First-principles data

- Mg5ZnSTe5 [P3m1]: PET-OMat-S+D3(BJ) (machine-learned potential) C44 10.16 GPa, Hill-averaged Poisson ratio 0.365, polycrystalline P-wave velocity 3.809 km s⁻¹, isotropic aggregate V_S 1.754 km s⁻¹, θ_D from the mean sound velocity 188.9 K
- Ti3Nb3Pt2 [Pmm2]: r2SCAN meta-GGA D(E) averaged from about 0.2 eV below to about 0.2 eV above E_F 0.619 states/eV per atom, isotropic shear modulus μ (Hill approximation) 97.23 GPa, VRH Young's modulus 250.4 GPa, Hill-averaged Poisson ratio 0.288, polycrystalline P-wave velocity 5.662 km s⁻¹, isotropic aggregate V_S 3.091 km s⁻¹
- Cd2ZnS2Te [P3m1], +1.5% axial strain in the [1-100] direction: PET-OMat-S (machine-learned potential) V/N 27.4 Å³ per atom
- Mn2Ga3 [P-3m1], under biaxial strain of -3.6% in the (0001) plane: DFT-LDA net magnetic moment μ 0.53 Bohr magnetons per atom
- MgHg5Te6 [P3m1]: PBEsol+D3(BJ) V/N 32.5 Å³ per atom
- C6H4S4 [P-1], at 1 GPa: rVV10 reciprocal of the direction-averaged inverse hole effective mass 2.171 m₀
- ScTaO4 [P1]: MACE-MPA-0+D3(BJ) (machine-learned potential) isotropic aggregate V_S 3.350 km s⁻¹, θ_D from the mean sound velocity 489.6 K
- C20H18F2N2O4 [P-1], at 1 GPa: PET-OMat-S+D3(BJ) (machine-learned potential) (remark: doubtful; without LO-TO splitting) highest-frequency Γ mode without LO–TO splitting 3174 cm⁻¹
- TlAgSe [P4/nmm]: LDA+SOC (remark: doubtful: the gap is so narrow that the bands may be crossed or inverted) theoretical minimum direct band gap 0.504 eV
- CrCo4Rh2Pd [P-4m2], lattice fixed to that of CrIr4Rh2Pd: DFT (PBEsol) (remark: doubtful) net magnetic moment μ 0.74 Bohr magnetons per atom
- Mn2RuZnC [P4/mmm]: vdW-DF2 (remark: not the ground state; doubtful) V/N 13.2 Å³ per atom
- ordered Mg0.5Cd0.5Se [P-4m2], lattice fixed to that of MgCdS2: DD-r2SCANH theoretical minimum direct band gap 3.308 eV
- Rh7Al [Fm-3m], under biaxial strain of -1.5% in the (001) plane: r2SCAN meta-GGA ρ 11.50 g/cm^3, ⟨d_NN⟩ 2.645 angstrom, minimum distance from Rh to its nearest neighbors 2.645 angstrom, maximum distance from Rh to its first-shell neighbors 2.686 angstrom, strain perpendicular to the (001) plane 1.493 %
- CdZr3O [Cmcm]: r2SCAN+D3(BJ)-ATM D(E) averaged from about 0.2 eV below to about 0.2 eV above E_F 0.561 states/eV per atom
- V5CuFe4 [P4/mmm]: AM05 (remark: doubtful: it includes the strain energy of another functional's geometry) formation energy per atom -0.08 eV/atom
- Sc2SO5 [P1], pressurized to 5 GPa: r2SCAN meta-GGA V/N 11.6 Å³ per atom
- YPd6Sb [P4/mmm]: LAK (remark: doubtful: it includes the strain energy of another functional's geometry) formation energy per atom -0.51 eV/atom
- Ba2SrMgS4 [P2/m]: r2SCAN meta-GGA CBM effective mass 0.46 m₀
- RuAuCu4 [Pmmm]: DFT (PBEsol) V/N 12.7 Å³ per atom
- Mg2LaTaO6 [R-3], +3% uniaxial strain along [11-20]: DFT-LDA theoretical band gap E_g 4.04 eV
- Cu2HgSnS4 [I-42m], at 2 GPa: DFT-LDA V/N 19.8 Å³ per atom
- ordered Hf0.5Zr0.5Fe2 [F-43m], +1% axial strain in the [001] direction: r2SCAN+rVV10 D(E) averaged from about 0.2 eV below to about 0.2 eV above E_F 0.531 states/eV per atom, DOS spin polarization near E_F 3.50 %, largest single-site spin moment (m_max) 2.464 μB, atomic orbital magnetic moment (most magnetic element) 0.047 μB, strain energy per atom 0.909 meV/atom, σ_uniaxial (tensile > 0) 2.004 GPa
- InAl3P3Sb [Pmm2]: rSCAN (remark: doubtful) reciprocal of the direction-averaged inverse hole effective mass 0.286 m₀
- Ag2MnTeO6 [R3]: HSE06 hybrid DFT net magnetic moment μ 0.30 Bohr magnetons per atom
- Pd2SbTe3 [P-3m1]: TPSS (remark: doubtful: it includes the strain energy of another functional's geometry) formation energy per atom -0.28 eV/atom
- MoPt2 [Immm], pressurized to 4 GPa: DFT (PBEsol) V/N 14.7 Å³ per atom; vs measured: MoPt2 (Immm) at ambient pressure: volume = 14.77 Å³/atom (diffraction)
- Pb2Cd2STe3 [C2/m]: SOGGA D(E) averaged from about 0.2 eV below to about 0.2 eV above E_F 0.089 states/eV per atom
- BaSr2GaO4F [I4/mcm]: DFT (PBEsol) (remark: doubtful) reciprocal of the direction-averaged inverse hole effective mass 2.219 m₀
- BaSrAu3 [Amm2], pressurized to 6 GPa: DFT (PBEsol) V/N 25.0 Å³ per atom
- MgHgZn2Te4 [R3m]: MACE-MPA-0+D3(BJ) (machine-learned potential) formation energy per atom -0.40 eV/atom
- Ba4Au2AsP [P2/m]: DFT (PBEsol) formation energy per atom -0.84 eV/atom
- SrPbGeSe4 [Ama2], +3.6% shear strain between [100] and [010]: HSE06 hybrid DFT photon energy at which the absorption coefficient reaches 10 μm⁻¹ 2.722 eV, reflectance at 589 nm 26.02 %, 589 nm refractive index 3.082, 589 nm extinction coefficient 0.000, 193 nm refractive index 1.989, 193 nm extinction coefficient 1.972